Calculated properties

orthorhombic Ag$_2$ScAsSe$_4$ (space group #74)
functional: DFT (PBEsol)
calculated energy band gap: 0.0 eV

PdIn2Br4Cl2 (space group I4/mmm), -1.5% uniaxial strain along [001]
functional: WC
calculated energy band gap: 0.0 eV

alpha-cristobalite GeO2 (space group P41212)
functional: GW (G0W0 from HSE06)
calculated energy band gap: 7.2 eV
lab value: GeO2 (rutile, P42/mnm): band gap 4.68 eV (10 K, optical absorption)

trigonal Ti$_3$STe$_5$ (space group #156), +3% equibiaxial strain in (0001)
functional: HSE06+D3(BJ)
calculated energy band gap: 0.0 eV